- hawleyite (CdS): WC theoretical smallest direct gap 0.972 eV; vs measured: band gap 2.42 eV (sphalerite, 298 K)
- TiNbCu2 in Pmmm: PET-OMat-S (machine-learned potential) bulk modulus 135 GPa
- body-centered cubic Li, biaxially strained by -3% in the (001) plane: PBEsol theoretical band gap 0.00 eV; vs measured: unstrained Li (bcc, Im-3m): band gap 0 eV (a metal, no gap)
- Nb: PBE elastic constant C44 11.53 GPa, Poisson's ratio (Hill average) 0.437, longitudinal speed of sound in a polycrystal 4.842 km/s, transverse speed of sound in a polycrystal 1.615 km/s, elastic Debye temperature 208.0 K; vs measured: C44 28 GPa (bcc, single crystal, ultrasonic), Poisson's ratio 0.38 (bcc, 293 K), longitudinal speed of sound 5.122 km/s (cubic, 0 K), transverse speed of sound 2.11 km/s (ultrasonic), Debye temperature 277 K (from elastic constants, T to 0 K)
- AlB2-type ZrB2 in P6/mmm: PBE volume 10.3 Å³ per atom; vs measured: volume 10.18 Å³/atom (diffraction)
- tetragonal LiBSnO₄ in I4̄: PET-OMat-S (machine-learned potential) shear modulus (Hill average) 41.45 GPa, Young's modulus (Hill average) 105.4 GPa, elastic constant C11 140.8 GPa, elastic constant C12 44.89 GPa, elastic constant C13 56.57 GPa, elastic constant C33 100.3 GPa
- half-Heusler ZrCoSb: PBEsol formation energy -0.82 eV per atom
- fluorite-type SrCl₂, (110) in-plane biaxial strain of +1%, no out-of-plane cell relaxation: PBE+D3(BJ) theoretical smallest direct gap 5.444 eV; vs measured: unstrained SrCl2 (Fm-3m): band gap 7.5 eV (Cl K and L2)
- InScAl2N4 in R-3m: r2SCAN (remark: doubtful: it includes the strain energy of another functional's geometry) formation energy -1.17 eV per atom
- AlPO4 in I-4, at 12 GPa: PET-MAD-S 1.6 (machine-learned potential) mean lattice thermal conductivity at 300 K 15.68 W/(m K), lattice thermal conductivity across the c axis at 300 K 14.23 W/(m K), lattice thermal conductivity along the c axis at 300 K 18.58 W/(m K), mean lattice thermal conductivity at 300 K with a single isotope of each element 15.70 W/(m K)
- 2H-GeC, P = 3 GPa: PBEsol hole mass (harmonic mean over directions) 0.465 m_e
- cubic In₃W in Fm3̄m: r2SCAN volume 21.0 Å³ per atom